DFT results

According to GFN1-xTB (tight binding), rhombohedral TiVC2 (space group R-3m, rhombohedral) (+1% (11-20) biaxial strain) has an average volume per atom of 9.2 A^3/atom.

At the rSCAN level, monoclinic PtPdSe4 (space group P2/m, monoclinic) shows a density of states N(E) averaged over approximately E_F ± 0.2 eV of 0.316 states/eV per atom.

According to LDA, trigonal Ba2TiNbSe6 (space group P-3m1, trigonal) (constrained to the Ba2TiNbS6 lattice) has a computed VBM–CBM gap of 0.00 eV.

At the GGA-PBEsol level, monoclinic In5Al2N7 (space group C2, monoclinic) (+1.6% biaxial strain parallel to (001), zero out-of-plane strain) shows an avg. NN distance r_NN of 2.028 angstrom, a shortest In–neighbor distance in the first coordination shell of 2.160 angstrom and a maximum distance from In to its first-shell neighbors of 2.206 angstrom.

According to GGA-PBE, tetragonal PbSnO3 (space group P4mm, tetragonal) has an average volume per atom of 14.3 A^3/atom. When PbSnO3 (Fd-3m) is measured, the volume is 15.39 Å³/atom (diffraction).

According to r²SCAN, rhombohedral ZnSnN2 (space group R3m, rhombohedral) (remark: without LO-TO splitting) has a highest-frequency Γ mode without LO–TO splitting of 642 1/cm.

According to GGA-PBE, In2GaAs3 (space group P3m1) (P3m1 order with 33% unlike pairs) has an average volume per atom of 27.7 A^3/atom.

According to SevenNet-0 (machine-learned potential), tetragonal Ge (space group I4/mmm, tetragonal) has a lowest Γ-point phonon frequency excluding acoustic modes (imaginary reported as negative) of 64.90 1/cm.